DFT results

DFT (PBE) run on tetragonal CaCdF4 in P4/mmm, Na-for-Cd substitution (Na(Cd)), substitution level 1/4 finished: lattice constant a = 3.898 Å, lattice constant c = 5.509 Å, mean distance from the doped site to its 8 nearest neighbours = 2.474 Å, change in volume per atom = 0.282 %
PBE+D3 run on trigonal Al3PAs2 in P3m1, (11-20) facet, 8.0 Å thick film finished: electron affinity = 4.09 eV
PET-OMat-S (machine-learned potential) run on orthorhombic ZrTi3Si8 in Amm2, Sb-for-Si substitution (Sb(Si)) (next to 4 Si and 4 Ti), substitution level 1/24 finished: substitution energy = 1.21 eV
DFT (PBEsol) run on monoclinic Hf2P3I3 in Pm, two-dimensional (2D) nanosheet, 1L nanosheet finished: density of states within about 0.2 eV of the Fermi level = 0.223 states/eV per atom
TPSS run on epsilon-FeSi in P213, Co substituting for Fe, 25% Co (remark: doubtful) finished: net spin moment of the cell = 2.994 μB
DFT (PBEsol) run on gallium(II) selenide (GaSe), two-dimensional (2D) nanosheet finished: ionization potential = 5.87 eV
DFT (PBEsol) run on Ti3CN2 in I4/mmm, (001) surface, 6.4 Å film finished: mean distance to the nearest neighbour = 2.067 Å, distance between the film's outermost nuclei = 4.341 Å, shortest distance between two atoms = 2.016 Å
revPBE+D3(BJ) run on rhombohedral BiSbSeTe2 in R3m, two-dimensional (2D) nanosheet, 1L nanosheet (remark: doubtful) finished: ionization potential = 5.12 eV
DFT (PBE) run on CrB-type YSi in Cmcm, (100) surface, 8.6 Å film finished: mean distance to the nearest neighbour = 2.698 Å, distance between the film's outermost nuclei = 6.411 Å, shortest distance between two atoms = 2.406 Å
PET-OMat-S (machine-learned potential) run on orthorhombic Ta3W5 in Pmmm finished: formation energy = -0.08 eV per atom
DFT (PBEsol) run on monoclinic Ga2Al2SiO8 in C2/m, (001) facet, 14.9 Å thick film finished: surface energy = 1.76 J/m²
DFT (PBEsol) run on platinum (Pt), (111)-cut slab, ≈14-Å-thick layer finished: work function = 5.85 eV
revTPSS run on tetragonal PtNiCuAl3 in P4mm finished: density of states within about 0.4 eV of the Fermi level = 0.302 states/eV per atom
DFT-LDA run on AlB2-type hafnium diboride, (11-20) facet, 9.4 Å thick film (remark: doubtful: it includes the strain energy of another functional's geometry) finished: surface energy = 4.22 J/m²
DFT (r2SCAN) run on epsilon-tantalum mononitride in P-62m, (10-10) facet, 10.6 Å thick film finished: density of states within about 0.2 eV of the Fermi level = 0.375 states/eV per atom
DFT (PBE) run on rhombohedral Si2CGe in R3m, neutral C antisite on the Ge site (C(Ge)), periodic cell with 28 atoms finished: density of states within about 0.4 eV of the Fermi level = 0.202 states/eV per atom
DFT (PBE) run on MoO2Br2, Cl substituting for O (site 2 of 2) in a sheet, 25% Cl finished: height between the outermost atoms = 4.879 Å, mean distance from the doped site to its nearest neighbour = 2.299 Å, change in area per atom = 32.30 %
r²SCAN+D4 run on cubic LiIn in Pm-3m, (110) facet, 9.4 Å thick film finished: calculated band gap = 0.00 eV
DFT (PBE) run on tetragonal CdHfAs2O8 in I-4m2 finished: mean electron effective mass = 0.37 electron masses
DFT (PBEsol) run on Al2O3, (100) film, about 12 Å thick, with Sc for the outermost Al finished: electron affinity = 2.11 eV
DFT (PBE) run on InAl4Sb5 in Imm2 finished: volume = 31.4 Å³ per atom
DFT (PBE) run on Hf2Mn in Fd-3m (remark: doubtful: it includes the strain energy of another functional's geometry) finished: formation energy = -0.08 eV per atom
DFT (PBE) run on MgCuIn4S8 in F-43m (remark: doubtful: it includes the strain energy of another functional's geometry) finished: energy of mixing from CuIn2S4 and MgIn2S4 in the I41/amd structure = 5.646 meV/atom
DFT (PBEsol) run on ScInAl2O6 in R3, neutral In vacancy, 40-atom cell finished: mean outward shift of the defect site's first shell of neighbours = 0.131 Å, largest shift of a host atom = 0.179 Å
DFT (r2SCAN) run on zincblende gallium(III) phosphide, Pb-for-Ga substitution (Pb(Ga)), substitution level 1/16 finished: net spin moment of the cell = 0.927 μB, largest spin moment on one atom = 0.092 μB
revPBE run on sphalerite-type cadmium selenide, (110) facet, 6.6 Å thick film (remark: doubtful: it includes the strain energy of another functional's geometry) finished: surface energy = 0.22 J/m²
PET-MAD-S 1.6+D3(BJ) (machine-learned potential) run on monoclinic antimony tribromide (SbBr3) in C2/m finished: volume = 33.4 Å³ per atom [experimental value: SbBr3 (P212121): volume 34.39 Å³/atom (diffraction)]
hybrid DFT (HSE06) run on orthorhombic K2MnS2 in Ibam (remark: not the ground state) finished: calculated widest gap near the Fermi level = 2.917 eV, calculated gap between filled and empty levels = 2.917 eV, largest spin moment on one atom = 4.294 μB [experimental value: ordered moment 2.279 μB (orthorhombic K2MnS2 type, single crystal, for Mn, 4 K, single-crystal neutron diffraction)]
DFT-LDA run on orthorhombic ScBN2 in Pmn2_1 finished: volume = 8.4 Å³ per atom
DFT (PBEsol) run on K4ZnPAs in R3m, (11-20) surface, 5.6 Å film finished: surface energy = 0.25 J/m²
DFT-LDA run on rhombohedral InBP2 in R3m, (11-20) facet, 7.3 Å thick film finished: calculated band gap = 0.55 eV
DFT-LDA run on W5S6Se4 in Cm, neutral S vacancy (site 5 of 6), 30-atom cell, from the pure elements (remark: doubtful: it includes the strain energy of another functional's geometry) finished: formation energy = 3.90 eV